| formula | symmetry | system | theory | calculated bandgap energy [eV] | observed |
|---|---|---|---|---|---|
| CuAu-I AlInAs2 | - | ε_[110] = -0.8%, uniaxial | GW (G0W0 from PBE) | 1.17 | - |
| Be3ZnO4 | Pm | - | rSCAN | 4.37 | - |
| In3GaSe3S | P3m1 | -4.5% biaxial strain in the (0001) plane | DFT-LDA | 1.06 | - |
| TaO2 | Pbca | - | DFT (PBE) | 0.00 | TaO2 (P42/mnm): band gap 0.3 eV (film, spectroscopic ellipsometry) |